Simulation summary

Nb3Ta3Si2 (R32); LDA; calculated band gap: 0.00 eV
NbTaSe5 (Cmcm), at 2 GPa; PBE; calculated band gap: 0.00 eV
In3GaTe2S2 (P3m1), +1.5% biaxial strain in the (0001) plane, other dimensions held; PBE0@PBE; calculated band gap: 1.38 eV
wurtzite zinc selenide, +1.2% (10-10) biaxial strain; PBEsol+D3; calculated band gap: 1.41 eV [experiment: unstrained ZnSe (wurtzite, P63mc): band gap 2.8 eV]
MoTi2N3 (Immm), at 12 GPa; PBEsol; calculated band gap: 0.00 eV
antiperovskite PbCa3O (Pm-3m); r2SCAN; calculated band gap: 0.20 eV
AlGa3PAs3 (Cm), +0.8% (010) biaxial strain; PBE0@PBE; calculated band gap: 2.30 eV
Pb2FeNbO6 (Pmm2), spins alternating (010) planes; B3LYP; calculated band gap: 2.89 eV [experiment: PbFe0.5Nb0.5O3 (perovskite, Cm): band gap 2.55 eV (powder, UV-Vis spectroscopy)]
CuInGeS4 (I-4), +2.4% biaxial strain in the (001) plane; LDA; calculated band gap: 1.24 eV
Hg3Pd7Ba2O14 (C2/m), uniaxial strain ∥ [001]: +2.4%, transverse dimensions constant; r2SCAN+D3(BJ); calculated band gap: 0.00 eV
RuTiSr2O6 (I4/m), [001] axis strained uniaxially by +1.5%; PBEsol; calculated band gap: 0.00 eV
thallium arsenic selenide (R3m); B3PW91; calculated band gap: 1.19 eV [experiment: band gap 1.3 eV]
InSc4BN6 (P3m1); HSE03; calculated band gap: 1.55 eV
Ni6PSn2 (P-62m), keeping the Ni6BSn2 lattice; r2SCAN; calculated band gap: 0.00 eV
SnGeSb2Te5 (R3m); HSE03; calculated band gap: 0.21 eV
Li2CuCl3 (P-3m1); PW91; calculated band gap: 2.46 eV
Ag2HgSn (F-43m); revTPSS; calculated band gap: 0.00 eV
CuAu-I-type NiMn, at 9 GPa; PBEsol; calculated band gap: 0.00 eV [experiment: NiMn (L1_0, P4/mmm) at ambient pressure: band gap 0 eV (a metal, no gap)]
Mg3PAs (Cmme), [001] axis strained uniaxially by +1.2%; HSE06; calculated band gap: 1.08 eV
CsSnI2Br perovskite (P4/mmm), P4/mmm order; PBE0@PBE; calculated band gap: 1.28 eV [experiment: CsSnI2Br (phase not stated): optical gap 1.37 eV (Tauc plot)]
wurtzite AlSb (P63mc); GW (G₀W₀@PBE); calculated band gap: 1.71 eV [experiment: AlSb (sphalerite, F-43m): band gap 1.6 eV (298 K)]
Ca3AsSb (Pm-3m), uniaxial strain ∥ [110]: +2.4%, transverse dimensions constant; PBE0; calculated band gap: 1.52 eV
lanthanum platinum bismuthide (F-43m), keeping the DyPtBi lattice; HSE06; calculated band gap: 0.53 eV
MgGeO2 (Cm); r2SCAN; calculated band gap: 1.64 eV